DFT results

CuInAl (Fmmm) | DFT-PBEsol (remark: without LO-TO splitting) | highest optical phonon frequency at Γ: 246 cm⁻¹
rhombohedral Zn2NCl (#160) | PET-OMat-S+D3(BJ) (machine-learned potential) (remark: without LO-TO splitting) | highest optical phonon frequency at Γ: 581 cm⁻¹
monoclinic Hg2As3I (#15) | PET-OMat-S (machine-learned potential) (remark: without LO-TO splitting) | highest optical phonon frequency at Γ: 236 cm⁻¹
monoclinic magnesium metasilicate (MgSiO3) (#12) | SevenNet-0+D3(BJ) (machine-learned potential) (remark: without LO-TO splitting) | highest optical phonon frequency at Γ: 1025 cm⁻¹ [experiment: MgSiO3 (R-3): highest zone-centre phonon 802 cm⁻¹ (powder, 293 K, Raman spectroscopy)]
orthorhombic WGeSi (#42) | MACE-MPA-0 (machine-learned potential) (remark: without LO-TO splitting) | highest optical phonon frequency at Γ: 334 cm⁻¹
monoclinic Sb4Se3Te3 (#6) | PET-OMat-S+D3(BJ) (machine-learned potential) (remark: without LO-TO splitting) | highest optical phonon frequency at Γ: 204 cm⁻¹
AgCuAs2S2 (Pmn21) | SevenNet-l3i5 (machine-learned potential) (remark: without LO-TO splitting) | highest optical phonon frequency at Γ: 353 cm⁻¹
trigonal hafnium niobium aluminum carbide (HfNbAlC) (#164) | DFT-PBE (remark: without LO-TO splitting) | highest optical phonon frequency at Γ: 611 cm⁻¹
rhombohedral In2PSb (#166) | SevenNet-l3i5 (machine-learned potential) (remark: without LO-TO splitting) | highest optical phonon frequency at Γ: 157 cm⁻¹
orthorhombic Fe2PtPd intermetallic (#47) | DFT (LDA) (remark: without LO-TO splitting) | highest optical phonon frequency at Γ: 251 cm⁻¹
monoclinic TiSiN2O (#9) | SevenNet-l3i5 (machine-learned potential) (remark: without LO-TO splitting) | highest optical phonon frequency at Γ: 932 cm⁻¹
rhombohedral barium lead sulfide (BaPbS2) (#166) | SevenNet-0 (machine-learned potential) (remark: without LO-TO splitting) | highest optical phonon frequency at Γ: 230 cm⁻¹
orthorhombic Ba2GeSi (#38) | MACE-MPA-0 (machine-learned potential) (remark: without LO-TO splitting) | highest optical phonon frequency at Γ: 223 cm⁻¹
orthorhombic iridium tungsten oxide (IrWO5) (#38) | PET-OMat-S (machine-learned potential) (remark: without LO-TO splitting) | highest optical phonon frequency at Γ: 923 cm⁻¹
CoNiAl2 (Pmma) | MEAM (force field) (remark: without LO-TO splitting) | highest optical phonon frequency at Γ: 413 cm⁻¹
RhIrO4 (Cmmm) | DFT-PBE (remark: without LO-TO splitting) | highest optical phonon frequency at Γ: 718 cm⁻¹
monoclinic In2Ga2As3Sb (#8) | PET-OMAD-S (machine-learned potential) (remark: without LO-TO splitting) | highest optical phonon frequency at Γ: 245 cm⁻¹
InGa5Se4S2 (Cm) | PET-OMat-S+D3(BJ) (machine-learned potential) (remark: without LO-TO splitting) | highest optical phonon frequency at Γ: 317 cm⁻¹
orthorhombic vanadium tungsten silicide (VWSi4) (#65) | DFT-PBEsol (remark: without LO-TO splitting) | highest optical phonon frequency at Γ: 432 cm⁻¹
monoclinic Al2AsSb (#8) | PET-OMat-S (machine-learned potential) (remark: without LO-TO splitting) | highest optical phonon frequency at Γ: 251 cm⁻¹
monoclinic indium gallium antimonide (InGa2Sb3) (#8) | DFT-PBE (remark: doubtful: it relaxed to a cell whose proportions differ from the given one's by over 8%; without LO-TO splitting) | highest optical phonon frequency at Γ: 203 cm⁻¹
orthorhombic Cr2PAs (#31) | DFT-PBEsol (remark: without LO-TO splitting) | highest optical phonon frequency at Γ: 431 cm⁻¹
orthorhombic CdZn4STe4 (#44) | DFT-PBE (remark: without LO-TO splitting) | highest optical phonon frequency at Γ: 283 cm⁻¹
monoclinic lithium silver chloride (LiAg3Cl4) (#12) | PET-OMat-S+D3(BJ) (machine-learned potential) (remark: without LO-TO splitting) | highest optical phonon frequency at Γ: 234 cm⁻¹
MgGeO3 (C2/m) | MACE-MPA-0+D3(BJ) (machine-learned potential) (remark: without LO-TO splitting) | highest optical phonon frequency at Γ: 790 cm⁻¹ [experiment: MgGeO3 (R-3): highest zone-centre phonon 719 cm⁻¹ (powder, 293 K, Raman spectroscopy)]
trigonal ZrPI (#156) | PBE+D3(BJ) (remark: without LO-TO splitting) | highest optical phonon frequency at Γ: 320 cm⁻¹
Hf2RuNi (P4/mmm) | PET-OMat-S (machine-learned potential) (remark: without LO-TO splitting) | highest optical phonon frequency at Γ: 179 cm⁻¹
orthorhombic titanium vanadium silicide (TiVSi4) (#38) | PET-OMAD-S (machine-learned potential) (remark: without LO-TO splitting) | highest optical phonon frequency at Γ: 470 cm⁻¹
trigonal cadmium mercury zinc sulfide (CdHgZn2S4) (#156) | PET-OMAD-S (machine-learned potential) (remark: without LO-TO splitting) | highest optical phonon frequency at Γ: 332 cm⁻¹
tetragonal tantalum niobium carbide (Ta2NbC3) (#139) | PET-OMAD-S (machine-learned potential) (remark: without LO-TO splitting) | highest optical phonon frequency at Γ: 636 cm⁻¹
Ni2Cu5 (C2/m) | EAM (force field) (remark: without LO-TO splitting) | highest optical phonon frequency at Γ: 262 cm⁻¹
half-Heusler HfPtGe (F-43m) | DFT-PBEsol (remark: without LO-TO splitting) | highest optical phonon frequency at Γ: 183 cm⁻¹